Formula  Symmetry  Case  Method  Remark  Result  measured
VTaC2  P-6m2  -  DFT-PBEsol  without LO-TO splitting  highest zone-center phonon 798 cm⁻¹  -
B6NbTa2  R-3m, no. 166  -  DFT-PBEsol  doubtful  density of states within about 0.4 eV of the Fermi level 0.312 states/eV per atom  -
zinc oxide (ZnO)  F-43m, no. 216  -  DFT-PBE  -  volume 12.3 Å³ per atom  ZnO (P63mc): volume = 11.80 Å³/atom (diffraction)
rock-salt lithium fluoride  -  +0.5% strain applied along the [001] axis  GW (G₀W₀@PBE)  -  calculated smallest direct gap 13.49 eV  unstrained LiF (Fm-3m): band gap = 14.2 eV (bulk)
InAlP2  P3m1  -  r2SCAN+rVV10  doubtful: it includes the strain energy of another functional's geometry  formation energy -0.50 eV per atom  -
hexagonal close-packed yttrium  -  -  r2SCAN+rVV10  -  density of states within about 0.2 eV of the Fermi level 1.854 states/eV per atom; mean Fermi velocity 2.865 10⁵ m/s  -
trinickel silicide (Ni3Si)  Pm-3m, no. 221  +1.6% strain applied along the [111] axis  DFT (LDA)  -  lowest optical phonon at the zone centre (negative if imaginary) 202.3 cm⁻¹  -
cubic cadmium telluride  -  (001) biaxial strain, ε = +1%  B3LYP  -  calculated smallest direct gap 1.778 eV  unstrained CdTe (F-43m): band gap = 1.45 eV (298 K)